Crystal	Symmetry	lab value	Theory	V/N [Å3/atom]
ScPd₄Au	Cmmm	-	DFT-r2SCAN	15.9
CoNi	C2/m	-	DFT-r2SCAN	10.6
GdPdAuSi₂	I4̄m2	-	DFT-r2SCAN	17.8
PaH₃F₉	Cc	-	r²SCAN+rVV10	13.5
Na₃NbSe₄	P4̄3m	-	r²SCAN+rVV10	44.0
Lu2O2ICl	C2/m	-	r²SCAN+rVV10	22.2
BaSrCa₂Cl₈	P2/m	-	r²SCAN+rVV10	30.7
Ba₂PtAu	P2₁/m	-	DFT-r2SCAN	31.5
NiPtSi	P4/nmm	-	DFT-r2SCAN	12.6
Na₃Ho₂ErS₆	C2/m	-	DFT-r2SCAN	22.3
RaPa₄O₁₀	I4/mmm	-	DFT-r2SCAN	14.4
YPdAl₃	P2₁/m	-	DFT-r2SCAN	18.7
ZnScInTe₃	Cmcm	-	r²SCAN+rVV10	28.7
C₂₆H₃₄N₄O₁₀	P1̄	-	r²SCAN+rVV10	8.7
ZrTaMn₂Ir₂Al₂	P4̄m2	-	DFT-r2SCAN	15.5
HgGaI	P3m1	-	r²SCAN+rVV10	31.2
Li₃Pb₂USe₆	C2/m	-	r²SCAN+rVV10	24.5
Ca6Bi3O	Cmc21	-	r²SCAN+rVV10	33.0
Sc₂CuAl	Fm3̄m	-	DFT-r2SCAN	18.5
ScHfCuZn	P4mm	-	DFT-r2SCAN	17.5
LaAuAs₂	P4/nmm	-	DFT-r2SCAN	22.5
Ba7Ca3	Amm2	-	DFT-r2SCAN	58.9
HfRh₆Si₄	P6̄m2	-	DFT-r2SCAN	14.0
SrEu₂I₆	P3̄1m	-	r²SCAN+rVV10	45.0
Rb₂SmTbO₄	P2/m	-	DFT-r2SCAN	17.7
Ta6W2Mo	C2/m	-	DFT-r2SCAN	17.2
La₄Al₅Br₂	Cmmm	volume 27.27 Å³/atom (diffraction)	DFT-r2SCAN	28.0
ScMg₂SnC	P4/mmm	-	DFT-r2SCAN	17.8
Cs₂Zn₂Si₈O₁₉	C2	-	DFT-r2SCAN	14.1
KAg₂Cd₂F₇	Imm2	-	DFT-r2SCAN	16.9
CuNi₂Te₄	Fd3̄m	-	DFT-r2SCAN	22.5
VFeAu	I4mm	-	DFT-r2SCAN	14.6